Calculated properties

crystal; space group; case; theory; remark; result; experimental value
Ti4Si2CN; #164; -; MACE-MPA-0 (machine-learned potential); -; volume per atom 12.7 Å3/atom; -
Ga7AlSe5S3; P3m1; +2.25% biaxial strain in the (0001) plane; optB88-vdW; -; calculated lowest direct band-gap energy E_dir 0.755 eV; -
Pb3ZnS4; #123; -; DFT-r2SCAN; -; calculated band-gap energy 0.58 eV; -
InBPSb; #47; -; DFT-PBEsol; -; density of states within about 0.2 eV of the Fermi energy 0.461 states/eV per atom; -
CrMnAs2; #31; (100) biaxial strain, ε = +1%; DFT-PBEsol; -; "density of states within about 0.2 eV of the Fermi energy 0.479 states/eV per atom; spin polarization near the Fermi level -33.38 %; max. atomic spin moment ms 2.121 μB; E_strain 2.305 meV per atom; mean biaxial stress (tension positive) 2.764 GPa"; -
Al2SnTe; #122; -; DFT-PBEsol; -; lowest ω_opt(Γ) (< 0 if imaginary) 52.88 cm-1; -
Mn2CoIn; #216; (001) biaxial strain, ε = +2.4%; DFT (LDA); doubtful; magnetic moment per atom 0.48 Bohr magnetons per atom; unstrained Mn2CoIn (F-43m): saturation moment per atom = 0.475 μB (polycrystal, 5 K, SQUID)
pyrite-type MnTe2; Pa-3; -; r2SCAN+rVV10; -; ΔHf -0.38 eV atom⁻¹; formation enthalpy = -125.6 kJ/mol, or -0.4339 eV/atom
TaMoN; #129; -; BEEF-vdW; -; density of states within about 0.2 eV of the Fermi energy 0.274 states/eV per atom; -
Sn3SeTe2; #15; -; MACE-MPA-0 (machine-learned potential); -; volume per atom 31.0 Å3/atom; -
Ti2VNi3; R-3m; -; r2SCAN+rVV10; doubtful: it includes the strain energy of another functional's geometry; ΔHf -0.27 eV atom⁻¹; -
LiCrSe2; P-3m1; -; DFT-PBEsol; -; ΔHf -0.82 eV atom⁻¹; -